Computed values

trigonal HgSiN2 [#156], (11-20) face, film 6.3 angstroms in thickness | LDA (remark: doubtful: the cells may differ in a second way, such as a distortion that only some of them made, so their differences needn't come from the stated change) | calculated min. direct gap: 1.917 eV
anatase HfO2, (110) face, film 7.0 angstroms in thickness | LDA | calculated min. direct gap: 3.370 eV; vs measured: bulk HfO2 (monoclinic, P21/c): smallest direct gap = 5.61 eV (powder, 300 K, diffuse reflectance)
antifluorite K2S, (111) face, film 8.6 angstroms in thickness | HSEsol | calculated min. direct gap: 2.977 eV
α-Bi, (11-20) face, film 6.9 angstroms in thickness | PBEsol | calculated min. direct gap: 0.351 eV; vs measured: bulk Bi (R-3m): smallest direct gap = 0.01 eV (semimetal, gap at L point, approximate)
InSe [R3m] | PBEsol+D3(BJ) | calculated min. direct gap: 0.221 eV; vs measured: smallest direct gap = 1.35 eV (rhombohedral)
trigonal SrCeO3 [#156], (11-20) face, film 7.7 angstroms in thickness | HSE06 | calculated min. direct gap: 3.639 eV
scheelite-type PbWO4 [#88] | PBE0@PBE | calculated min. direct gap: 5.207 eV; vs measured: optical gap = 4.2 eV (room-temperature reflectance maximum)
trigonal Zn3SSe2 [#156], (11-20) face, film 8.0 angstroms in thickness | GLLB-SC | calculated min. direct gap: 3.479 eV